DFT results

* ordered Mg0.5Zn0.5S0.5Se0.5 (Pmm2), uniaxial strain ∥ [001]: +2%, transverse dimensions constant: GLLB-SC hole effective mass (harmonic mean over directions) 0.507 m₀
* cubic perovskite BaMoO3 (Pm-3m): WC average volume per atom 13.0 Å^3/atom
* Hg2SSe (P-4m2), -0.5% biaxial strain in the (001) plane: PBEsol+D3 energy difference ΔE with respect to the unstrained lattice 0.134 meV per atom, mean in-plane stress (negative in compression) -0.174 GPa
* rubidium-intercalated graphite (RbC8), under uniaxial strain of +2.4% in the [010] direction: DFT (r2SCAN) (remark: doubtful) DOS within ~0.4 eV of EF 0.178 states/eV per atom, energy difference ΔE with respect to the unstrained lattice 13.09 meV per atom
* CsLaTi2Se6 (P-6m2): DFT-LDA DOS within ~0.2 eV of EF 0.372 states/eV per atom
* ScIn2N3 (Cmc21), +0.5% uniaxial strain along [001]: r2SCAN+rVV10 theoretical bandgap 1.84 eV
* ZB InP, +1% biaxial strain parallel to (001): DFT-LDA theoretical bandgap 0.39 eV; vs expt.: unstrained InP (F-43m): band gap 1.35 eV (300 K)
* NiFe (P4mm): DFT-LDA average volume per atom 10.3 Å^3/atom; vs expt.: NiFe (P4/mmm): volume 11.49 Å³/atom (diffraction)
* PtSeTe (P3m1), at 1 GPa: rVV10 average volume per atom 23.5 Å^3/atom
* AlNi (R-3m), keeping the AlCu lattice: AM05 DOS within ~0.2 eV of EF 0.497 states/eV per atom, avg. Fermi velocity vF 5.366 10⁵ m/s, largest on-site spin moment 0.000 μ_B
* Bi2O2Se (I4/mmm): GW (G₀W₀@PBE) theoretical bandgap 1.11 eV
* NaLiNb2O6 (R3), -2.4% uniaxial strain along [0001]: GLLB-SC electron effective mass m* 1.68 m₀
* NiZnInSn (P3m1): DFT (PBE) average volume per atom 19.7 Å^3/atom
* FeAl2F9 (P-3m1): DFT (r2SCAN) theoretical gap between occupied and unoccupied bands at the sampled k-points (may overestimate the band gap, reported as 0 below 0.1 eV) 3.15 eV
* ordered Cd0.6Zn0.4S0.6Se0.4 (R3m): revTPSS electron effective mass m* 0.12 m₀
* VTiO4 (Cmmm): DFT (PBE) DOS within ~0.2 eV of EF 0.484 states/eV per atom, degree of spin polarisation around EF 99.97 %, largest on-site spin moment 0.786 μ_B